compound, space group, method, remark, result, measured
As4K4Mn2Ti, I-42m, r2SCANh, -, volume 27.6 Å³ per atom, -
lithium carbonate (Li2CO3), Cmc2_1, r2SCAN0, -, volume 9.2 Å³ per atom, Li2CO3 (C2/c): volume = 9.73 Å³/atom (diffraction)
CrRuCl6, P-62m, r2SCAN+U, the magnetic order is undecided, total magnetic moment per atom 0.00 Bohr magnetons per atom, -
BaLi2O8W2, P321, r2SCAN meta-GGA, -, volume 17.4 Å³ per atom, -
zirconium dichloride (ZrCl2), P3m1, r2SCAN+D4, -, ρ 4.14 g/cm³; E_hull (compound itself excluded from the hull) 117 meV atom⁻¹; density of states at the Fermi level 0.27 per eV per atom, -
Bi2O6Sr, P-31m, "an optimally tuned hybrid (PBE-based, with a spin-orbit correction)", -, calculated difference between the minimum direct gap and the fundamental gap with the optimally tuned hybrid functional 0.14 eV, -
Au3I6La, R-3, r2SCAN+rVV10, -, ρ 6.37 g/cm³; E_hull (compound itself excluded from the hull) 100 meV atom⁻¹; cohesive energy per atom 3.07 eV per atom, -
NbTcO4, P21, r2SCAN meta-GGA, -, E_form -2.31 eV per atom, -
Cl3CsRh, Pm-3m, r2SCAN+rVV10, -, current spin polarization along the optimal direction 0.0 %; largest altermagnetic splitting between spin-up and spin-down bands 0.00 eV; average altermagnetic (AM) splitting of opposite-spin bands 0.000 eV, -
FeMgO5V, C2/c, r2SCAN meta-GGA, -, E_form -2.38 eV per atom, -
LuNbO6Sr2, I4mm, r2SCAN meta-GGA, -, E_form -3.35 eV per atom, -
Co2F3HO, P-3m1, r2SCAN+rVV10, -, total magnetic moment per atom 0.00 Bohr magnetons per atom, -
LiN2Nb, C2/c, r2SCAN+rVV10, -, total magnetic moment per atom 0.00 Bohr magnetons per atom, -
Ni2GeSi, P21/m, DFT (PBE), -, ρ 6.98 g/cm³; E_hull (compound itself excluded from the hull) 12 meV atom⁻¹; cohesive energy per atom 4.85 eV per atom; density of states at the Fermi level 0.30 per eV per atom, -
AlCu2NiO4, P2/m, r2SCAN+U, -, largest local moment 1.46 μ_B; saturation magnetization 0.14 T; absolute value of the spin polarization at E_F 100 %; magnetic energy difference ΔE = E_other − E_FM (lowest-energy other order) 49.3 meV per magnetic atom, -
dipotassium carbonate (K2CO3), Fmm2, r2SCAN meta-GGA, -, volume 18.8 Å³ per atom, K2CO3 (P21/c): volume = 15.66 Å³/atom (diffraction)
L21 GaNi2Ti, -, r2SCAN meta-GGA, -, ρ 7.87 g/cm³; E_hull (compound itself excluded from the hull) -41 meV atom⁻¹; cohesive energy per atom 4.76 eV per atom; density of states at the Fermi level 0.84 per eV per atom, -
HfNbNi6, P-6m2, r2SCAN meta-GGA, -, total magnetic moment per atom 0.00 Bohr magnetons per atom, -
ordered Au2Te0.3S0.7, P2, HSEsol, -, calculated minimum direct band gap 1.09 eV; ρ 10.00 g/cm³; E_hull (compound itself excluded from the hull) 86 meV atom⁻¹, -
Ga4NiScSi, P4/mmm, r2SCAN meta-GGA, -, E_form -0.37 eV per atom, -
CoF6Na2, P-31m, r2SCAN+U, -, largest local moment 0.89 μ_B; saturation magnetization 0.00 T; magnetic energy difference ΔE = E_other − E_FM (lowest-energy other order) -2 meV per magnetic atom, -
KP3Zn4, P4/mmm, HSE06 hybrid DFT, -, calculated E_g 1.07 eV, -
silver copper sulfide (AgCuS), Cmcm, r2SCAN meta-GGA, -, E_form -0.18 eV per atom, -
Ga2InOs, P4_2/mnm, HSE06 hybrid DFT, -, calculated E_g 0.34 eV, -